Simulation summary

DFT-HSE06 run on Rb2CuSb (space group Cmcm) finished: calculated minimum direct band gap = 1.79 eV
DFT-r2SCAN run on Pd2Cu4Sn (space group P4/nmm) finished: cell volume per atom = 14.2 Å^3/atom
DFT-r2SCAN run on Cs2RuO3 (space group P-62c) finished: formation energy from the elements = -1.42 eV atom⁻¹
r2SCAN+rVV10 run on BaZnBr4 (space group I41/a) finished: formation energy from the elements = -1.77 eV atom⁻¹
r2SCAN+U run on KHg2TiF6 (space group P-1) finished: calculated density = 5.11 g/cm3, E_compound − E_competing phases = 30 meV per atom
DFT-r2SCAN run on PmPt6Bi (space group Fm-3m) finished: calculated density = 17.77 g/cm3, E_compound − E_competing phases = 211 meV per atom, Fermi-level density of states = 0.41 per eV per atom
r2SCAN0 run on HP-clinoenstatite magnesium metasilicate finished: net spin moment = 0.00 μ_B/atom
DFT-PBEsol run on Rb2PdO2 (space group Immm) finished: cell volume per atom = 17.5 Å^3/atom
a learned potential, which relaxed it where DFT didn't run on CrSiO2F2 (space group Cmcm) finished: MLIP-relaxed volume = 12.69 Å^3/atom, MLIP formation energy of the MLIP-relaxed structure = -2.871 eV atom⁻¹, energy above hull after MLIP-only relaxation = 56 meV per atom
r2SCAN+rVV10 run on CaNdMg4Sb4 (space group P-3m1) (remark: 4f moments left out) finished: net spin moment = 0.00 μ_B/atom
DFT-r2SCAN run on MnCoRh2 (space group Fm-3m) (remark: the magnetic order is undecided) finished: maximum local magnetic moment = 3.78 Bohr magnetons, J_s = 0.14 T, modulus of the electron spin polarization P(E_F) = 71 %, E(lowest non-FM order) − E(FM) = -64.7 meV per magnetic atom
DFT-r2SCAN run on LuZrIrZn (space group P4/nmm) finished: E_compound − E_competing phases = 41 meV per atom, Fermi-level density of states = 0.41 per eV per atom
DFT-r2SCAN run on γ''-NbNi3 (space group I4/mmm), no spin finished: formation energy from the elements = -0.27 eV atom⁻¹; vs experiment: NbNi3 (δ): formation enthalpy = -130 kJ/mol
r2SCAN+rVV10 run on rock-salt LiBr (space group Fm-3m), no spin finished: calculated E_g = 5.92 eV; vs experiment: LiBr (Fm-3m): optical gap = 7.2 eV (lowest absorption peak)
r2SCAN+U+rVV10 run on CsMnF4 (space group P4/mbm) finished: calculated density = 4.55 g/cm3, E_compound − E_competing phases = 16 meV per atom
r2SCAN+rVV10 run on NaBiO2 (space group Pm) finished: cell volume per atom = 15.0 Å^3/atom; vs experiment: NaBiO2 (C2/c): volume = 15.60 Å³/atom (diffraction)
DFT-r2SCAN run on Rb2Pd3F12 (space group P-4) finished: net spin moment = 0.00 μ_B/atom
DFT-r2SCAN run on WCoP (space group P-62m) finished: shear modulus μ = 140 GPa, elastic modulus (E) = 361 GPa
DFT-HSE06 run on Sc(HF2)F2 (space group R3) finished: calculated E_g = 9.04 eV
r2SCAN+rVV10 run on C5Cl5 (space group Cm) finished: calculated density = 2.03 g/cm3, E_compound − E_competing phases = 233 meV per atom, cohesive energy per atom = 4.48 eV atom⁻¹
r2SCAN+U run on NaMn3SbO6 (space group C2) (remark: the magnetic order is undecided) finished: maximum local magnetic moment = 4.22 Bohr magnetons, J_s = 0.43 T, E(lowest non-FM order) − E(FM) = -34 meV per magnetic atom
DFT-r2SCAN run on LiVAs (space group P4/nmm) finished: cell volume per atom = 16.1 Å^3/atom
r2SCAN+rVV10 run on Cs2KAgF6 (space group I4/mmm) finished: formation energy from the elements = -2.37 eV atom⁻¹
DFT-HSE06 run on K2NaCoCl6 (space group R-3) finished: calculated minimum direct band gap = 3.24 eV